First-principles data

ordered W0.5Mo0.5Si2 (C2/m), under biaxial strain of -3% in the (001) plane by PBE -> N(E) within ~0.2 eV of E_F 0.097 states/eV per atom
lithium niobate (LiNbO3) (C2/m), (010) plane strained biaxially by -2.25%, remaining dimensions unchanged by PBE -> mean distance to the closest neighbouring atom 1.959 Å, shortest O–X distance (X in the first shell) 1.938 Å, distance from O to its farthest first-shell neighbor 2.077 Å
MgGe2SiO5 (P3m1) by vdW-DF-cx (remark: doubtful: it includes the strain energy of another functional's geometry) -> formation energy from the elements -1.65 eV per atom
NiAs-type palladium antimonide, P63/mmc before relaxation by LAK -> N(E) within ~0.2 eV of E_F 0.460 states/eV per atom
AlCu (Pm-3m) by PBE+SOC -> N(E) within ~0.2 eV of E_F 0.346 states/eV per atom, mean Fermi velocity ⟨v_F⟩ 9.009 10⁵ m/s
Zn2MgSeTe2 (Imm2), under biaxial strain of -2.4% in the (001) plane by PET-OMat-S+D3(BJ) (machine-learned potential) -> V/N 27.1 Å3/atom
MnSrSbF (P4/nmm), under biaxial strain of +1.5% in the (001) plane by PBEsol -> magnetic moment 0.00 μ_B/atom
zincblende zinc sulfide (F-43m), under uniaxial strain of -1% in the [110] direction by PET-MAD-S 1.6 (machine-learned potential) -> V/N 19.5 Å3/atom; vs lab value: unstrained ZnS (F-43m): volume = 19.09 Å³/atom (diffraction)
nickel iodide (NiI2), sheet by HSE06 (remark: not the ground state) -> electron affinity 3.89 eV
Sn3Y (Fm-3m) by SevenNet-0 (machine-learned potential) (remark: without LO-TO splitting) -> top zone-centre optical mode 80 cm^-1
Co7Mo3Nb3 (R3m), under uniaxial strain of +1% in the [0001] direction by MACE-MPA-0 (machine-learned potential) -> V/N 13.2 Å3/atom
TiW6 (Fmmm), -1.2% biaxial strain in the (001) plane by PBEsol -> a-axis lattice constant 3.111 Å, lattice parameter b 4.420 Å, length of lattice vector c 31.52 Å, theoretical density 17.64 g/cm3, mean distance to the closest neighbouring atom 2.703 Å, shortest W–X distance (X in the first shell) 2.703 Å
PdMn2Na3O6 (C2/m) by PBE+U -> magnetic moment 0.75 μ_B/atom
Ni2PdPtGe4 (Pm), under biaxial strain of -2% in the (001) plane by r2SCAN -> V/N 14.6 Å3/atom
Al3GaIn2N3As3 (Cm) by r2SCAN -> formation energy from the elements -0.41 eV per atom
Mg2PBr (R-3m) by PBE -> V/N 21.9 Å3/atom
NbHfPb2O6 (P4/mmm) by PBEsol -> V/N 13.5 Å3/atom
SnInAu2Co (P3m1) by MS2 (remark: doubtful: it includes the strain energy of another functional's geometry) -> formation energy from the elements 0.00 eV per atom
KLaMg2O4 (P4/mmm), -3% biaxial strain in the (001) plane by PBEsol -> energy difference ΔE with respect to the unstrained lattice 28.02 meV atom⁻¹, average in-plane stress (tensile positive) -10.61 GPa
Ti2ZrPb3O9 (Pmm2), under biaxial strain of +3% in the (100) plane by LDA (remark: doubtful) -> average electron effective mass 1.12 m_e
Sn6Mn6Sc (P6/mmm), collinear AFM, moments changing sign from one (10-11) plane to the next by LDA (VWN) (remark: doubtful: it includes the strain energy of another functional's geometry) -> total energy relative to the ferromagnetically initialized calculation 168.1 meV per Mn atom
germanium dioxide (GeO2) (P42/mnm), fixed TiO2 cell by GLLB-SC -> computed lowest direct bandgap 2.291 eV; vs lab value: unstrained GeO2 (rutile, P42/mnm): band gap = 4.68 eV
WHfSe4 (P3m1) by r2SCAN -> N(E) within ~0.2 eV of E_F 0.268 states/eV per atom
Mo3Fe3AlGe (Pm), +0.8% biaxial strain in the (010) plane by PBE -> V/N 14.1 Å3/atom
antimony (Sb) (Pm-3m) by r2SCAN+D3(BJ) -> V/N 28.8 Å3/atom; vs lab value: volume = 31.55 Å³/atom (diffraction)
ZnLiCsF4 (P4/mmm), at 8 gigapascals by mBJ -> directionally averaged hole effective mass (harmonic mean) 1.671 m_e
MoMnO4 (Cmmm) by RPBE -> N(E) within ~0.2 eV of E_F 0.340 states/eV per atom, spin polarization P close to the Fermi level 32.02 %, largest local spin magnetic moment μ_spin 3.777 μ_B
titanium orthosilicate (TiSiO4) (Cmmm), fixed SiGeO4 cell by HSE06 -> computed lowest direct bandgap 2.705 eV
Ti4NbN5 (R-3m), +0.8% uniaxial strain along [0001] by PET-OMat-S (machine-learned potential) -> energy difference ΔE with respect to the unstrained lattice 0.624 meV atom⁻¹, uniaxial normal stress (compression negative) 2.460 GPa
GaAg (R-3m), fixed AgAl cell by PBEsol -> N(E) within ~0.2 eV of E_F 0.336 states/eV per atom, directionally averaged bare plasma frequency 9.293 eV, Drude ħω_p (ab-plane component) 9.885 eV, c-axis Drude plasma frequency 7.980 eV, direction-averaged resistivity scaling figure of merit (ρ_0λ) 7.227 10⁻¹⁶ Ω m², ab-plane ρ × λ 6.313 10⁻¹⁶ Ω m²
In3P2As (P3m1) by PBEsol -> K_0 63 GPa
FeAl3Co4 (Im-3m) by SevenNet-0 (machine-learned potential) -> V/N 11.8 Å3/atom